DFT results

Ir1 Ru2 V3 [C2/m], at the lattice parameters of V$_3$Co$_2$Ir | r2SCAN | density of states within about 0.2 eV of the Fermi level: 1.098 states/eV per atom
In2 Se1 Te1 [P1] | HSE06+D3(BJ) | energy of mixing from InSe and InTe in the C2/m structure: 15.58 meV/atom
Sb1 Ta1 Ti2 [P4/mmm] | LDA | energy of formation: -0.38 eV/atom
Ge1 Si7 [P$\bar{4}$m2], -1.5% [001] uniaxial strain | PET-OMAD-S (machine-learned potential) | energy relative to the unstrained cell: 1.298 meV/atom | uniaxial stress, positive in tension: -1.340 GPa
Al5 Ni1 [C2/m] | PBEsol | volume: 14.6 Å³/atom
Ag1 Pd2 Zn1 [Fm$\bar{3}$m], under 12 GPa | PBEsol | density of states within about 0.2 eV of the Fermi level: 0.174 states/eV per atom | mean Fermi velocity: 10.08 10⁵ m/s
Bi1 In1 S1 [C2/m] | DD-r²SCANH | computed band gap: 1.18 eV
Al2 Co2 Ti1 [I4/mmm], under 4 GPa | PBEsol | change in volume: -2.445 %
Hg1 O8 W2 Zn3 [P1], +1.2% [001] uniaxial strain | r²SCAN+SOC | computed band gap: 1.48 eV
Cd1 F4 Rb2 [I4/mmm], -0.8% (001) biaxial strain | MGGAC | computed smallest direct gap: 6.161 eV
Br2 Cl3 In3 Na2 [Cm] | PET-MAD-S 1.6 (machine-learned potential) | volume: 29.7 Å³/atom
In1 Sb1 Te3 [P2$_1$/m] | WC | computed band gap: 0.24 eV
TiNi6P4 [P-6m2] | TPSS (remark: doubtful: it includes the strain energy of another functional's geometry) | energy of formation: -0.59 eV/atom
LaCN2Cl [P21/m] | r2SCAN | energy of formation: -1.49 eV/atom
Ba1 Cd1 H6 Ru1 [Cm] | PBEsol (remark: without LO-TO splitting) | top optical phonon: 1898 cm-1
As2 Ba1 Te4 [R$\bar{3}$m] | r²SCAN+rVV10 | lowest optical phonon at the zone centre (negative if imaginary): 27.52 cm⁻¹
TaZr2MoP4 [Pmm2] | HSE06 | computed band gap: 0.00 eV
F1 Rb3 Te1 [Pm$\bar{3}$m] | r2SCAN | mean electronic relative permittivity: 3.420 | long-wavelength refractive index (mean over directions): 1.849 | birefringence (extraordinary less ordinary index): 0.000
Fe1 I4 Na1 [I$\bar{4}$] | r2SCAN (remark: not the ground state) | lowest optical phonon at the zone centre (negative if imaginary): 17.54 cm⁻¹
Rh1 Si2 [Fm$\bar{3}$m] | PBEsol | lowest optical phonon at the zone centre (negative if imaginary): 275.3 cm⁻¹ | electrons' mean free path at 300 K: 5.694 nm
B20 RuSi, +1% [110] uniaxial strain | HSE06 | computed smallest direct gap: 0.860 eV | energy relative to the unstrained cell: 1.351 meV/atom | uniaxial stress, positive in tension: 3.350 GPa; vs experiment: unstrained RuSi (P213): band gap = 0.26 eV (electrical transport)
NaNb3O8 [C2/c] | r²SCAN+D3(BJ)-ATM | mean electronic relative permittivity: 4.978 | long-wavelength refractive index (mean over directions): 2.231
Hf1 N4 V1 Zr2 [P2/m] | HSE06 | net moment: 0.21 μB/atom
Al8 As6 P1 Sb1 [R3m] | PBEsol (remark: doubtful) | mean electronic relative permittivity: 9.733 | mean lattice thermal conductivity at 300 K: 28.64 W/(m K) | lattice thermal conductivity across the c axis at 300 K: 34.07 W/(m K) | lattice thermal conductivity along the c axis at 300 K: 17.76 W/(m K) | mean lattice thermal conductivity at 300 K with a single isotope of each element: 28.76 W/(m K) | long-wavelength refractive index (mean over directions): 3.120
As1 Cl1 Se1 [P3m1], -1.5% (0001) biaxial strain | r²SCAN+D4 | volume: 23.6 Å³/atom
Cs2 Ir1 Na1 O6 [Fm$\bar{3}$m] | PBEsol (remark: doubtful) | hole mass (harmonic mean over directions): 4.736 m_e
LaV2CoIr [Cmcm], on the lattice of LaTi2CoIr | PBEsol (remark: without LO-TO splitting) | top optical phonon: 308 cm-1
Be1 Mg1 Te4 Zn2 [P$\bar{4}$2m] | r2SCAN | hole mass (harmonic mean over directions): 0.430 m_e | highest zone-centre vibration of the computed cell: 401.4 cm⁻¹ | energy of mixing from BeZn3Te4 and BeMg3Te4 in the P-43m structure: 13.42 meV/atom
Ge3 Mo8 Si1 [P422] | MACE-MPA-0 (machine-learned potential) | volume: 14.8 Å³/atom
As2 B5 N3 [Imm2], at the lattice parameters of B$_5$N$_3$P$_2$ | rSCAN (remark: doubtful) | refractive index at 589 nm: 2.651
Ba1 Mg1 O6 Pt2 [Amm2] | TASK (remark: doubtful) | mean electron mass: 2.08 m_e
Co1 Ru1 Sc1 Zr1 [F$\bar{4}$3m], at the lattice parameters of ScZrRuIr | r2SCAN (remark: doubtful: the cells may be in different spin or electronic states, so their differences needn't come from the stated change) | density of states within about 0.2 eV of the Fermi level: 0.386 states/eV per atom | mean Fermi velocity: 5.028 10⁵ m/s